Task: estimate the sX-LDA result for Fe-langasite Sr3Fe3Si2SbO14 (remark: not the ground state).
Answer: calculated largest E_g near the Fermi energy 4.926 eV, calculated E_gap (HOMO-LUMO) 4.926 eV and highest spin moment of any atom 4.491 μ_B
In the lab, it shows an ordered moment of 4.31 μB (for Fe, 1.8 K, neutron powder diffraction).

Q: What does DFT (r2SCAN) give for a neutral Se vacancy (next to 3 Cd and 1 Pb) in PbCd3SSe3 in Pmm2 (32-atom cell)?
A: The calculated largest E_g near the Fermi energy is 1.356 eV and the calculated E_gap (HOMO-LUMO) is 1.356 eV.

Task: estimate the HSE06+SOC result for ScCrS3 in R-3.
Answer: calculated largest E_g near the Fermi energy 1.722 eV, calculated E_gap (HOMO-LUMO) 1.722 eV, highest spin moment of any atom 3.032 μ_B and magnitude of the largest atomic orbital magnetic moment 0.031 μ_B

Task: estimate the hybrid DFT (HSE06) result for Si substituting for N (site 2 of 5) in Sc7InN8 in Pmmm (1 in 16) (remark: doubtful).
Answer: calculated largest E_g near the Fermi energy 0.380 eV, net spin magnetic moment per cell 0.003 μ_B and highest spin moment of any atom 0.004 μ_B

Task: estimate the TPSSh result for Be3Cd2Zn2Se7 in Cm.
Answer: calculated largest E_g near the Fermi energy 2.041 eV and calculated E_gap (HOMO-LUMO) 2.041 eV

Task: estimate the DFT-PBEsol result for substitutional Hg on the Cd site (Hg(Cd)) in wurtz-stannite Ag2CdGeS4 (1 out of 4).
Answer: calculated largest E_g near the Fermi energy 0.420 eV and calculated E_gap (HOMO-LUMO) 0.420 eV
In experiments on undoped Ag2CdGeS4 (Pna21), the band gap is 2.32 eV (UV/vis/NIR diffuse reflectance).

Q: What does DFT (r2SCAN) give for substitutional Ga on the Pt site (Ga(Pt)) in beta-PtO2 (1 out of 8)?
A: The calculated largest E_g near the Fermi energy is 0.588 eV and the calculated E_gap (HOMO-LUMO) is 0.000 eV.
Experiment gives PtO2 (P-3m1) a band gap of 1.8 eV (nanostructure, quoted from Jin et al.).

Q: What does HSE06+D3(BJ) give for a neutral Nb-on-As antisite in AsNbO4 in P-1 (36-atom cell)?
A: The calculated largest E_g near the Fermi energy is 2.257 eV, the calculated E_gap (HOMO-LUMO) is 0.735 eV, the net spin magnetic moment per cell is 2 μ_B and the highest spin moment of any atom is 0.651 μ_B.